When Sr₃Nb₂CS₄ (C2/c) is calculated with DFT (r2SCAN), the theoretical density is 4.25 g/cm^3, the E_compound − E_competing phases is 79 meV atom⁻¹, the cohesive energy is 5.55 eV/atom and the DOS(E_F) is 0.11 per eV per atom.

We ran r2SCAN+rVV10 on MoMn₃As₃ (Cmcm) and found that its maximum magnetic moment on an individual atom is 3.69 μB, its volume magnetization μ_0M is 0.00 T, its Fermi-level spin polarization magnitude is 0.00 % and its energy change from FM to the most stable non-FM ordering is -35 meV per magnetic atom.

When GdB2C (P42/mbc) is calculated with DFT (r2SCAN), the average volume per atom is 11.1 Å³/atom.

When H-phase Ti₂AlN is calculated with DFT (r2SCAN), the modulus of rigidity is 130 GPa and the elastic modulus (E) is 310 GPa. In the lab, it shows a shear modulus of 112 GPa (ultrasonic pulse echo) and a Young's modulus of 277 GPa (ultrasonic pulse echo).